Relaxed structures from a DFT study of interstitial B in Si2ON2 (Cmc21)

They can include metastable forms and reference structures, such as a clean host or a free molecule. Learned potentials proposed many of the starting structures, and made any amorphous part.

A periodic cell (BN32O16Si32, charge +1), relaxed in r2SCAN with forces of up to 0.90 eV/Å left:
81
Lattice="8.8846 -5.5009 0 -8.8846 -5.5009 0 0 -5.5009 -9.712" pbc="T T T"
Si -2.776 -12.846 -9.694
Si 2.796 -12.844 -9.659
Si -7.182 -10.168 -9.687
Si -1.574 -10.149 -9.7
Si 1.528 -10.117 -9.694
Si -2.963 -7.494 -9.699
Si 2.921 -7.43 -9.687
O -0.031 -9.699 -9.483
O -0.048 -15.346 -9.431
O -4.355 -12.731 -9.398
O 4.386 -12.551 -9.429
N -2.138 -14.399 -8.884
N 2.459 -14.378 -8.917
N 6.889 -11.761 -8.935
N -6.859 -11.651 -8.93
N -1.807 -11.678 -8.937
N 1.825 -11.63 -8.924
N -2.596 -8.987 -8.943
N 2.489 -8.907 -8.936
B -0.628 -14.261 -8.638
O -0.056 -13.467 -7.821
Si -1.207 -11.845 -7.252
Si 2.889 -9.064 -7.272
Si -1.568 -6.384 -7.251
Si 1.608 -6.312 -7.253
Si 1.306 -11.753 -7.235
O 4.514 -9.324 -7.172
Si -2.903 -9.131 -7.248
Si -6.086 -8.995 -7.223
Si 6.094 -9.047 -7.176
O 0.023 -6.654 -7.112
O -4.504 -9.296 -6.972
N -2.316 -13.059 -6.491
N 2.317 -13.008 -6.488
N -1.941 -10.352 -6.518
N 6.958 -10.359 -6.507
N -6.97 -10.291 -6.506
N 1.975 -10.278 -6.487
N -2.482 -7.607 -6.509
N 2.538 -7.543 -6.51
Si -1.568 -10.158 -4.857
Si -2.911 -7.43 -4.855
Si 6.071 -7.406 -4.858
Si 1.573 -10.106 -4.829
Si -6.078 -7.361 -4.85
Si 2.91 -7.379 -4.838
Si -1.574 -4.695 -4.819
Si 1.572 -4.642 -4.826
O -4.483 -7.075 -4.662
O -0.006 -9.781 -4.598
O 4.495 -7.077 -4.643
O -0.009 -4.373 -4.561
N -1.887 -11.687 -4.089
N 1.918 -11.62 -4.053
N -6.422 -8.875 -4.075
N -2.537 -8.941 -4.091
N 2.504 -8.873 -4.067
N 6.378 -8.941 -4.094
N -1.979 -6.2 -4.083
N 1.995 -6.137 -4.075
Si -2.909 -9.07 -2.435
Si 2.859 -9.02 -2.4
Si 7.304 -6.383 -2.431
Si -7.321 -6.291 -2.391
Si -1.566 -6.334 -2.424
Si 1.58 -6.284 -2.413
Si -2.897 -3.603 -2.425
Si 2.845 -3.534 -2.411
O 0.008 -6.64 -2.195
O -0.009 -12.116 -2.084
O -4.469 -9.372 -2.144
O 4.416 -9.405 -2.15
N -2.024 -10.366 -1.689
N 6.361 -7.597 -1.654
N -1.975 -4.841 -1.656
N 1.919 -4.77 -1.653
N 1.917 -10.266 -1.642
N -2.456 -7.599 -1.641
N -6.359 -7.513 -1.642
N 2.485 -7.522 -1.631
Si 7.2 -4.87 -0.074
